According to r²SCAN, Rb2Li3CrO4 in Ibam has a largest spin moment on one atom of 2.730 μB.

At the GGA-PBEsol level, Cr<sub>2</sub>F<sub>8</sub>LiNa in No. 71 shows a largest spin moment on one atom of 2.315 μB.

According to r²SCAN, Fe2Co4InSi in R-3m has a largest spin moment on one atom of 3.023 μB.

According to PBE+U, Co<sub>3</sub>O<sub>4</sub> in No. 227 (remark: not the ground state; doubtful: the run may have ended in a false, metastable or unconverged electronic or spin state) has a largest spin moment on one atom of 2.949 μB. Experimentally, it has an ordered moment of 3.26 μB (spinel, powder, for Co, 4.2 K, neutron diffraction).

At the PBE+U level, EuMn6Ge5Si in Cmcm shows a largest spin moment on one atom of 6.710 μB.

According to r²SCAN, Mn4Au3AgO12 in Im-3 has a largest spin moment on one atom of 3.560 μB.

According to HSE, AlLa<sub>2</sub>O<sub>6</sub>Ru in No. 123 (remark: doubtful) has a largest spin moment on one atom of 0.761 μB.

At the PBE+U level, As<sub>4</sub>Eu<sub>2</sub>Fe<sub>12</sub>P<sub>3</sub> in No. 174 shows a largest spin moment on one atom of 6.700 μB.